According to PBEsol on HSE06 bands + SOC, rutile germania [No. 136] (ε$_{biax}$ = -1.2% in the (001) plane) has an electron mobility at 300 K (mean over directions) of 417.8 cm²/(V s), an electron mobility at 300 K (in the strained plane, on average) of 363.9 cm²/(V s) and an electron mobility at 300 K (normal to the strained plane) of 525.6 cm²/(V s).
In experiments on ZnSe (F-43m), the hole mobility is 28 cm²/(V s) (300 K, undoped). In experiments on ZnSe (F-43m) at ambient pressure, the electron mobility is 600 cm²/(V s) (295 K). At the PBEsol on HSE06 bands + SOC level, cubic zinc(II) selenide (under 1 GPa) shows an electron mobility at 300 K (mean over directions) of 817.8 cm²/(V s) and a hole mobility at 300 K (mean over directions) of 83.01 cm²/(V s).
In experiments on InN (P63mc), the electron mobility is 3200 cm²/(V s) (wurtzite), the electron mobility is 3200 cm²/(V s) (wurtzite, 298 K, low doping) and the hole mobility is 30 cm²/(V s) (wurtzite, 300 K). According to PBEsol on HSE06 bands + SOC, wurtzite InN [P63mc] has an electron mobility at 300 K (mean over directions) of 4897 cm²/(V s), an electron mobility at 300 K (in the basal plane) of 5119 cm²/(V s), an electron mobility at 300 K (along c) of 4451 cm²/(V s), a hole mobility at 300 K (mean over directions) of 51.41 cm²/(V s), a hole mobility at 300 K (in the basal plane) of 56.56 cm²/(V s) and a hole mobility at 300 K (along c) of 41.12 cm²/(V s).
According to PBEsol on HSE06 bands + SOC, NaCl-type calcium selenide (+3% [001] uniaxial strain) has an electron mobility at 300 K (mean over directions) of 65.69 cm²/(V s), an electron mobility at 300 K (along the stress) of 65.46 cm²/(V s), an electron mobility at 300 K (across the stress, on average) of 65.81 cm²/(V s), a hole mobility at 300 K (mean over directions) of 39.33 cm²/(V s), a hole mobility at 300 K (along the stress) of 34.21 cm²/(V s) and a hole mobility at 300 K (across the stress, on average) of 41.89 cm²/(V s).
In experiments on AlN (P63mc), the electron mobility is 426 cm²/(V s) and the hole mobility is 14 cm²/(V s) (wurtzite, highest value). At the PBEsol on HSE06 bands + SOC level, wurtzite AlN [P63mc] shows an electron mobility at 300 K (mean over directions) of 800.3 cm²/(V s), an electron mobility at 300 K (in the basal plane) of 925.4 cm²/(V s), an electron mobility at 300 K (along c) of 550.1 cm²/(V s), an electron mobility at 300 K (along the stress) of 925.4 cm²/(V s), an electron mobility at 300 K (across the stress, on average) of 737.8 cm²/(V s) and a hole mobility at 300 K (mean over directions) of 68.79 cm²/(V s).
According to PBEsol on HSE06 bands + SOC, Mg2 O3 Zn1 [No. 139] (ε$_{biax}$ = +0.75% in the (001) plane) has an electron mobility at 300 K (mean over directions) of 252.6 cm²/(V s), an electron mobility at 300 K (in the strained plane, on average) of 255.9 cm²/(V s) and an electron mobility at 300 K (normal to the strained plane) of 246.0 cm²/(V s).
At the PBEsol on HSE06 bands + SOC level, In1 N3 Sc2 [No. 139] shows an electron mobility at 300 K (mean over directions) of 311.3 cm²/(V s), an electron mobility at 300 K (in the basal plane) of 466.8 cm²/(V s), an electron mobility at 300 K (along c) of 0.308 cm²/(V s) and a hole mobility at 300 K (along c) of 2.428 cm²/(V s).
As measured, BN (cubic, F-43m) has a hole mobility of 500 cm²/(V s) (300 K, p-type, acceptor concentration 5e18 cm-3). As measured, unstrained BN (cubic, F-43m) has an electron mobility of 200 cm²/(V s) (300 K). According to PBEsol on HSE06 bands + SOC, c-boron nitride (ε$_{biax}$ = +0.5% in the (111) plane) has an electron mobility at 300 K (mean over directions) of 1065 cm²/(V s), an electron mobility at 300 K (in the strained plane, on average) of 1052 cm²/(V s), an electron mobility at 300 K (normal to the strained plane) of 1090 cm²/(V s), a hole mobility at 300 K (mean over directions) of 338.1 cm²/(V s), a hole mobility at 300 K (in the strained plane, on average) of 266.7 cm²/(V s) and a hole mobility at 300 K (normal to the strained plane) of 480.9 cm²/(V s).